Calculations on InBNP (P3m1) with PBE0 yield a calculated minimum vertical band gap of 1.392 eV. Calculations on ordered AlTe$_{0.5}$Se$_{0.5}$ (No. 160) (with the lattice vectors of Ga$_{2}$TeSe) with HSE06@PBE yield a calculated minimum vertical band gap of 1.540 eV. In the lab, unstrained HfO2 (phase not stated) shows a smallest direct gap of 5.9 eV. With HSE06@PBE, we obtain for rutile HfO2 (P42/mnm) (+2% biaxial strain in the (001) plane, other dimensions held) a calculated minimum vertical band gap of 5.608 eV. With PBE0@PBE, we obtain for HgAgAsTe$_{3}$ (No. 9) a calculated minimum vertical band gap of 2.092 eV. With vdW-DF-cx, we obtain for GeSiO4 (P63) (-1% biaxial strain in the (0001) plane) a calculated minimum vertical band gap of 4.275 eV. With DFT-PBEsol, we obtain for Al$_{2}$InSc$_{3}$N$_{6}$ (No. 99) (+1.6% biaxial strain parallel to (001)) a calculated minimum vertical band gap of 0.389 eV. Experiment gives NaI (Fm-3m) a band gap of 5.9 eV. Calculations on B1 sodium iodide with HSE06@PBE yield a calculated minimum vertical band gap of 4.571 eV. Calculations on anti-Ruddlesden–Popper Bi$_{2}$Ca$_{4}$O (uniaxial [001] strain of +3%, laterally clamped) with DFT-PBEsol yield a calculated minimum vertical band gap of 1.055 eV. Calculations on Sn$_{2}$ScAuO$_{6}$ (No. 25) (at 7.5 GPa) with WC (remark: doubtful: the gap is so narrow that the bands may be crossed or inverted) yield a calculated minimum vertical band gap of 0.610 eV. With DFT-r2SCAN, we obtain for ZrGe2SiO8 (C2/m) a calculated minimum vertical band gap of 3.017 eV. With HSE06@PBE, we obtain for RuSeTe (No. 31) a calculated minimum vertical band gap of 1.513 eV. Experiment gives Ga0.6Al0.4N (alloy, wurtzite, P63mc) a band gap of 4.22 eV (film, 295 K, optical transmission). Calculations on ordered Ga$_{0.6}$Al$_{0.4}$N (No. 160) (-0.75% biaxial strain parallel to (0001)) with r2SCAN+rVV10 yield a calculated minimum vertical band gap of 2.796 eV. In the lab, unstrained CdSe (α, P63mc) shows a band gap of 1.74 eV (298 K). Calculations on wurtzite cadmium selenide (No. 186) (+2.4% biaxial strain parallel to (0001)) with DFT-HSE06 yield a calculated minimum vertical band gap of 1.063 eV. With HSEsol, we obtain for AlGa$_{5}$N$_{6}$ (No. 146) a calculated minimum vertical band gap of 3.321 eV. With DFT-PBEsol, we obtain for NbLi$_{4}$KO$_{5}$ (No. 2) (+3% biaxial strain parallel to (001)) a calculated minimum vertical band gap of 3.955 eV. In experiments on WMoSe4 (alloy, P63/mmc), the smallest direct gap is 1.56 eV (optical absorption at room temperature). With vdW-DF-C09, we obtain for WMoSe4 (P-3m1) a calculated minimum vertical band gap of 1.339 eV. Calculations on Na2La2Zr3O10 (I4/mmm) with B3LYP yield a calculated minimum vertical band gap of 5.376 eV. With HSE06@PBE, we obtain for monoclinic strontium zinc tungstate (-2% biaxial strain parallel to (001)) a calculated minimum vertical band gap of 4.997 eV. In the lab, unstrained BaTiO3 (tetragonal, P4mm) shows a smallest direct gap of 3.13 eV (single crystal, 298 K, from k^2 extrapolation, optical absorption edge). Calculations on rhombohedral barium titanate ([0001] axis strained uniaxially by -1%) with DFT-PBEsol yield a calculated minimum vertical band gap of 2.930 eV. Calculations on Mg2CaHgO4 (R3m) (at 15 GPa) with DFT-HSE06 yield a calculated minimum vertical band gap of 3.067 eV. With HSE06@PBE, we obtain for ordered W$_{0.5}$Mo$_{0.5}$S$_{1.5}$Se$_{0.5}$ (No. 156) (+0.8% biaxial strain parallel to (0001)) a calculated minimum vertical band gap of 1.269 eV. Calculations on ordered CuIn$_{0.5}$Ga$_{0.5}$O$_{2}$ (No. 164) with DFT-PBEsol yield a calculated minimum vertical band gap of 0.981 eV. With B3LYP, we obtain for In$_{2}$AlScO$_{6}$ (No. 146) (+1.2% biaxial strain parallel to (10$\bar{1}$0)) a calculated minimum vertical band gap of 4.469 eV. When unstrained Si (Cmcm) is measured, the smallest direct gap is 1.39 eV (powder, optical absorption edge). With DFT-PBE, we obtain for open-framework silicon (Si24) (-1.5% biaxial strain parallel to (001)) a calculated minimum vertical band gap of 0.544 eV. With DFT-HSE06, we obtain for ordered BaZr$_{0.5}$Ti$_{0.5}$O$_{3}$ (No. 25) a calculated minimum vertical band gap of 4.278 eV. With DFT (LDA), we obtain for MgS (P63mc) a calculated minimum vertical band gap of 3.209 eV. Measurements on In0.5Al0.5N (alloy, wurtzite, P63mc) find an optical gap of 2.56 eV (film, sputtered on sapphire, degenerate n-type 10^20-10^21 cm-3, Burstein-Moss shifted). With revTPSS, we obtain for ordered In$_{0.5}$Al$_{0.5}$N (No. 8) a calculated minimum vertical band gap of 1.037 eV. Calculations on MoHfAg$_{2}$F$_{12}$ (No. 65) ([010] axis strained uniaxially by -1%) with PBE0 (remark: doubtful: the step to a band edge, which was taken from another method's bands, may not hold here) yield a calculated minimum vertical band gap of 1.425 eV. Calculations on Zn$_{2}$CdMg$_{3}$O$_{6}$ (No. 156) (uniaxial [11$\bar{2}$0] strain of +1%, laterally clamped) with DFT-PBE yield a calculated minimum vertical band gap of 0.599 eV. With r2SCAN+rVV10, we obtain for ordered Hf$_{0.25}$Ti$_{0.75}$O$_{2}$ (No. 10) (-1% biaxial strain parallel to (100)) a calculated minimum vertical band gap of 2.494 eV. Calculations on rock-salt CsF (Fm-3m) (at 4 GPa) with AM05 yield a calculated minimum vertical band gap of 5.608 eV. With HSE06@PBE, we obtain for AlGa$_{2}$P$_{3}$ (No. 156) (+2.4% shear deformation between [11$\bar{2}$0] and [1$\bar{1}$00]) a calculated minimum vertical band gap of 2.505 eV.